Calculations on CuIn2GeO6 (space group P2_1/c) with r²SCAN+rVV10 yield a computed least direct gap of 1.77 eV.

With HSE06, we obtain for Be9Al2SiC7 (space group R3m) a computed least direct gap of 2.84 eV.

Calculations on wolframite-type MgMoO4 with r2SCAN yield a computed least direct gap of 2.96 eV. Experiment gives MgMoO4 (C2/m) an optical gap of 4.97 eV (the energy at which the edge's Urbach tails converge, from 100 to 500 K, by optical absorption, on a single crystal).

Calculations on MnNbO3 (space group P-1) with r²SCAN+U yield a computed least direct gap of 0.97 eV.

With HSE06, we obtain for (NO2)Zr6(SO4)5F15 (space group P1) a computed least direct gap of 4.03 eV and a computed band gap with spin-orbit coupling of 4.03 eV.

Calculations on Y3MnO6 (space group Ibca) with r²SCAN+U yield a computed least direct gap of 2.67 eV.

Calculations on Ag2ScSbO5 (space group P21/c) with r²SCAN+rVV10 yield a computed least direct gap of 1.28 eV.

With HSE06+D3, we obtain for AgInO(AsO4) (space group P-1) a computed least direct gap of 2.41 eV and a density of 6.25 g/cm³.

Calculations on Rb4SiCl3 (space group I-43m) with HSE06 yield a computed least direct gap of 2.60 eV.

Calculations on CuZnCoFeS4 (space group P222_1) with r²SCAN+rVV10 yield a computed least direct gap of 0.61 eV.

With HSE06, we obtain for Mg2Sc3TiS8 (space group R-3m) a computed least direct gap of 2.10 eV, a density of 2.73 g/cm³ and an energy above competing phases of -1 meV/atom.

With HSEsol, we obtain for perovskite BaZrS3 (space group Pnma) a computed least direct gap of 1.70 eV, a computed band gap with spin-orbit coupling of 1.65 eV, a density of 4.44 g/cm³ and an energy above competing phases of -25 meV/atom. In experiments on it, the band gap is 1.96 eV (orthorhombic perovskite, single crystal, 80 K, photoluminescence) and the band gap is 1.73 eV (perovskite, direct, UV-Vis and photoluminescence).

Calculations on Al2WO6 (space group P-31m) with r²SCANh yield a computed least direct gap of 4.12 eV, a computed band gap with spin-orbit coupling of 3.56 eV, a density of 6.68 g/cm³ and an energy above competing phases of 39 meV/atom.

With r2SCAN, we obtain for MnSc2S4 (space group Fd-3m) a computed least direct gap of 1.59 eV.

With HSE06, we obtain for La3Th9Sb13Te3 (space group R3) a computed least direct gap of 0.49 eV and a computed band gap with spin-orbit coupling of 0.21 eV.

With HSE06, we obtain for Cs8CrO5(N3)3F (space group P1) a computed least direct gap of 2.02 eV and a computed band gap with spin-orbit coupling of 2.01 eV.

Calculations on Sr3LaWN5 (space group P1) with r2SCAN yield a computed least direct gap of 1.71 eV.

With r²SCAN+U+rVV10, we obtain for Mn2OBr2 (space group I4/mmm) a computed least direct gap of 3.18 eV.

With r2SCAN, we obtain for NiAl2O4 (space group I-42d) a computed least direct gap of 3.09 eV.

With HSE06, we obtain for Cu5GaO4 (space group P-3m1) a computed least direct gap of 1.41 eV and a density of 5.95 g/cm³.

Calculations on SrMn3O4 (space group Pmmm) with r²SCAN+U yield a computed least direct gap of 1.78 eV.

Calculations on NbO2F (space group P4_2/m) with r2SCAN yield a computed least direct gap of 3.56 eV. When NbO2F (alloy, Pm-3m) is measured, the band gap is 3.29 eV (UV-vis diffuse reflectance).

With HSE06, we obtain for CrSBr (space group P-3m1) a computed least direct gap of 2.52 eV. When CrSBr (Pmmn) is measured, the optical gap is 1.37 eV (20 K, exciton resonance from polarised reflectance).

Calculations on Na2NiIn2O5 (space group R3m) with r²SCAN+U yield a computed least direct gap of 1.66 eV.

Calculations on (CH3Cl)2(Cl2) (space group P-1) with HSE06 yield a computed least direct gap of 4.38 eV.

Calculations on LaMg2GaO5 (space group I4/mcm) with r2SCAN yield a computed least direct gap of 3.06 eV.

Calculations on Ba3B2Te6 (space group R-3c) with HSE06 yield a computed least direct gap of 2.46 eV.

Calculations on AlGeSe (space group R-3m) with HSE06 yield a computed least direct gap of 1.45 eV and a computed band gap with spin-orbit coupling of 1.27 eV.

With HSE06, we obtain for Ba2Mn2Zn2As2Te3 (space group I-4m2) a computed least direct gap of 1.32 eV and a computed band gap with spin-orbit coupling of 1.20 eV.

With HSE06, we obtain for antifluorite Rb2O (space group Fm-3m) a computed least direct gap of 3.35 eV.

Calculations on MnV3O6 (space group P1) with r²SCAN+U yield a computed least direct gap of 0.70 eV.

With r2SCAN, we obtain for SrZnAl2S5 (space group P21212) a computed least direct gap of 3.08 eV.